When scheelite-type YVO4 (space group I41/a) is calculated with DD-RSH-CAM, the computed largest spacing between adjacent energy levels near the Fermi level is 5.995 eV and the computed gap between the highest occupied and lowest unoccupied levels is 5.995 eV. Experiment gives YVO4 (zircon, I41/amd) a band gap of 3.8 eV (single crystal, optical absorption and reflectance).

When a (100) slab of intermetallic La2Ni2In (space group P4/mbm) (11.3 Å film) is calculated with WC, the density of electronic states g(E) within roughly 0.2 eV on either side of the Fermi level is 0.795 states/eV per atom.

When a neutral Y-on-Au antisite in Y2AuZn5 (space group P21/m) (32-atom cell) is calculated with r²SCAN, the density of electronic states g(E) within roughly 0.4 eV on either side of the Fermi level is 0.522 states/eV per atom.

When intermetallic MnFe4Co3 (space group R-3m) is calculated with r²SCAN, the density of electronic states g(E) within roughly 0.4 eV on either side of the Fermi level is 0.459 states/eV per atom, the DOS spin polarization near EF is -28.18 % and the largest local spin magnetic moment μ_spin is 3.216 μB.

We ran DFT-LDA on the point defect V_Cd^{×} in cubic perovskite cesium cadmium chloride (40-atom cell) and found that its computed largest spacing between adjacent energy levels near the Fermi level is 2.154 eV and its computed gap between the highest occupied and lowest unoccupied levels is 0.000 eV. In experiments on undoped CsCdCl3 (P63/mmc), the optical gap is 4.75 eV (optical absorption).

We ran r²SCAN on the point defect V_Cl^{×} in rubidium hexachlorotechnetate(IV) (Rb2TcCl6) (space group Fm-3m) (36-atom cell) and found that its density of electronic states g(E) within roughly 0.4 eV on either side of the Fermi level is 0.891 states/eV per atom.

When a (110) slab of nickel silicide (Ni4Si) (space group I4/m) (3.8 Å film) is calculated with r²SCAN (remark: doubtful: the average over energy may be far from the value at the Fermi level itself, and can even change the other way), the density of electronic states g(E) within roughly 0.2 eV on either side of the Fermi level is 1.892 states/eV per atom.

When a (311) slab of intermetallic Ni3In (space group Pm-3m) (6.7 Å film) is calculated with DFT-LDA, the net magnetization is 0.1 Bohr magnetons per atom.